At the r2SCAN+rVV10 level, ordered Hg0.5Cd0.25Zn0.25S (R3m) shows a computed VBM–CBM gap of 0.49 eV.
According to r2SCAN+D4, α-titanium nitride bromide (Pmmn) has a computed VBM–CBM gap of 0.90 eV.
At the HSE level, AgLaTe2 (P3m1) shows a computed VBM–CBM gap of 1.90 eV.
At the r²SCAN level, RhThP (P-6m2) shows a computed VBM–CBM gap of 0.00 eV.
At the HSE level, NaBOTe (Cmc21) shows a computed VBM–CBM gap of 2.42 eV.
At the HSE level, DyVO4 (I41/amd) (remark: 4f levels left out) shows a computed VBM–CBM gap of 4.49 eV. Measurements on it find a band gap of 3.65 eV (powder, diffuse reflectance).
According to r2SCAN+rVV10, ordered SrBr1.6Cl0.4 (P4/n) has a computed VBM–CBM gap of 5.14 eV.
According to r2SCAN+rVV10, Al3Ga2Ge3Te4 (P-3m1) has a computed VBM–CBM gap of 0.00 eV.
According to HSE, delafossite copper(I) aluminate (R-3m) has a computed VBM–CBM gap of 3.51 eV.
According to PBE0, PtZnF6 (R-3) has a computed VBM–CBM gap of 5.11 eV.
At the DD-r2SCANH with spin-orbit coupling level, YOBr (P4/nmm) shows a computed VBM–CBM gap of 6.70 eV.
At the HSE level, Na3AlO3 (C2/m) shows a computed VBM–CBM gap of 4.51 eV.
According to DD-r2SCANH with spin-orbit coupling, rock-salt barium monoselenide has a computed VBM–CBM gap of 3.37 eV. When BaSe (Fm-3m) is measured, the band gap is 3.6 eV.
According to an optimally tuned hybrid with spin-orbit coupling, Ga2Zn2S5 (P-4) has a computed VBM–CBM gap of 3.83 eV.
At the HSE level, ThSiO4 (P21/c) shows a computed VBM–CBM gap of 6.98 eV.
At the HSE level, LuGeSbO6 (P312) shows a computed VBM–CBM gap of 5.32 eV.
According to HSE06+D3, Nb6Mo3O18(SeO3)4(SeO4)2 (C2) has a computed VBM–CBM gap of 4.09 eV.
According to DD-r2SCANH with spin-orbit coupling, K3BrCl2 (I4/mmm) has a computed VBM–CBM gap of 8.07 eV.
According to r2SCAN+rVV10, NeWS2 (P-6m2) has a computed VBM–CBM gap of 1.91 eV.
At the r2SCAN+rVV10 level, Li5KO3 (P21/m) shows a computed VBM–CBM gap of 4.16 eV.
At the r²SCAN level, Fe2Y2Br (P-6m2) shows a computed VBM–CBM gap of 0.00 eV.
At the HSE level, alpha-scandium oxide hydroxide shows a computed VBM–CBM gap of 6.54 eV.
According to r2SCAN+rVV10, Ag3KBr4 (Pm-3m) has a computed VBM–CBM gap of 1.37 eV.
According to GW (G0W0 from r2SCAN), BaNaAs (P4/nmm) (start: r²SCAN) has a computed VBM–CBM gap of 1.33 eV.